Computed values

| formula | space group | case | measured | functional | remark | result |
|---|---|---|---|---|---|---|
| UCuC2 | P4/nmm | - | - | DFT-HSE06 | - | net spin moment 0.36 μB/atom |
| TaPd₇ | I4/mmm | (110) in-plane biaxial strain of -1.5% | - | GFN1-xTB (tight binding) | - | strain energy Es 4.585 meV/atom; mean in-plane stress σ∥ (positive = tensile) -3.315 GPa |
| C₂F₆S | P2₁/m | - | - | DD-RSH-CAM | - | computed minimum direct band gap 9.443 eV |
| Cu₂CaGeTe₄ | I-42m | - | - | DFT-PBEsol | - | volume 29.6 Å³ per atom |
| SrLaBiZrO₆ | R3 | - | - | DFT-PBEsol | - | median optical excitation energy 6.831 eV |
| Co₂Sn₃ | P-4c2 | (001) in-plane biaxial strain of +1% | - | DFT-PBEsol | - | cell parameter a 6.089 angstrom; lattice parameter c 9.543 angstrom; crystallographic density Dx 8.898 g/cm³; ⟨dNN⟩ 2.533 angstrom; shortest center-to-vertex distance in the Co coordination polyhedron 2.526 angstrom; distance from cobalt to the furthest atom in its first coordination sphere 2.712 angstrom |
| MgIn2Se4 | P-42m | - | - | MACE-MPA-0+D3(BJ) (machine-learned potential) | - | ΔHf -0.75 eV atom⁻¹ |
| Ag2Sn3GeTe6 | C2/m | - | - | DFT-r2SCAN | - | computed VBM–CBM gap 0.00 eV |
| ZrFeH | Pmma | - | - | DFT-PBEsol | - | cell parameter a 4.531 angstrom; b 3.199 angstrom; lattice parameter c 4.615 angstrom; crystallographic density Dx 7.352 g/cm³; ⟨dNN⟩ 1.915 angstrom |
| La2MnZnAs2Se2 | P-4m2 | - | - | DFT-PBEsol | not the ground state | ΔHf -0.93 eV atom⁻¹ |
| MgCd2HgTe4 | P3m1 | - | - | DFT-r2SCAN | - | reciprocal of the direction-averaged inverse hole effective mass 0.200 m₀; polycrystalline shear modulus in the Voigt-Reuss-Hill approximation 13.54 GPa; polycrystalline Young's modulus (Hill) 36.46 GPa; elastic stiffness coefficient c11 58.95 GPa; elastic stiffness coefficient c12 32.91 GPa |
| 3R-InAgO₂ | - | - | volume = 14.63 Å³/atom (diffraction) | CHGNet 0.3.0 (machine-learned potential) | - | volume 15.5 Å³ per atom |
| antimony selenobromide (SbSeBr) | P6₃mc | - | SbSeBr (Pnma): band gap = 1.92 eV (single crystal, photoconductivity spectrum) | QSGW | - | computed VBM–CBM gap 1.87 eV |
| copper(II) chloride (CuCl₂) | - | 2D slab | - | r²SCAN+D4 | - | ionization potential (IP) 7.11 eV |
| ordered Cd₀.₇₅Zn₀.₂₅S₀.₅Te₀.₅ | R3m | (0001) in-plane biaxial strain of -0.5% | - | optB88-vdW | - | volume 29.4 Å³ per atom |
| Ba₃Cd₂P₄ | C2/m | - | - | PET-OMat-S (machine-learned potential) | without LO-TO splitting | highest optical phonon frequency at Γ 328 cm⁻¹ |